Task: estimate the HSE06 hybrid DFT result for V₂Ni₃ in Cmcm, No. 63 (remark: doubtful: it includes the strain energy of another functional's geometry).
Answer: energy of formation -0.2 eV/atom

Q: What does HSE06 hybrid DFT give for neutral antisite Ru on the Ti sublattice (Ru_Ti) in TiTaMoRu in F-43m, No. 216 (32-atom cell)?
A: The density of states within about 0.4 eV of the Fermi level is 0.482 states/eV per atom.

Q: What does HSE06 hybrid DFT give for the TiRhCoZn(110) surface in F-43m, No. 216 (8.3 Å film)?
A: The computed band gap is 0.0 eV.

Task: estimate the r²SCAN+D3(BJ)-ATM result for the Sc₅As₄Se(110) surface in I4/m, No. 87 (12.1 Å film).
Answer: density of states within about 0.2 eV of the Fermi level 0.217 states/eV per atom

Task: estimate the DFT-LDA result for a sheet of Pt₃S₂Te₂Se₂.
Answer: electron affinity 4.6 eV

Q: What does HSE06 hybrid DFT give for the Tl₅BiSe₄(100) surface in C2/m, No. 12 (8.4 Å film)?
A: The ionization energy is 4.5 eV.

Q: What does r²SCAN+D3(BJ)-ATM give for Sc2Ag3Ga2 in Cmmm (remark: doubtful: it includes the strain energy of another functional's geometry)?
A: The energy of formation is -0.4 eV/atom.

Q: What does DFT (PBEsol) give for arsenopyrite-type rhodium diantimonide?
A: The volume is 22 Å³/atom.
When it is measured, the volume is 21.58 Å³/atom (diffraction).

Q: What does DFT-LDA give for S substituting for O in Sc3InO in R-3m (1 in 7)?
A: The density of states within about 0.4 eV of the Fermi level is 0.716 states/eV per atom.

Task: estimate the r²SCAN+D3(BJ) result for a neutral S vacancy (next to 1 Nb and 2 Ta) in Ta2NbMoS8 in Pmm2 (24-atom cell, from the pure elements).
Answer: defect formation energy 2.8 eV

Task: estimate the DFT (PBEsol) result for Ca5Bi2O2 in P4/mmm.
Answer: bulk modulus 55 GPa

Task: estimate the SevenNet-l3i5 (machine-learned potential) result for ordered Zr₀.₅Ti₀.₅Pd in P4/mmm, No. 123.
Answer: elastic constant C44 25.04 GPa and Poisson's ratio (Hill average) 0.452